K2CuSb (Cmcm) | HSE | theoretical minimum direct band gap 1.97 eV | mass per unit volume 3.30 g/cm³ | energy relative to competing phases -33 meV per atom
tetragonal Cu3AsS4 | HSE | theoretical minimum direct band gap 0.90 eV [experiment: band gap = 1.2 eV]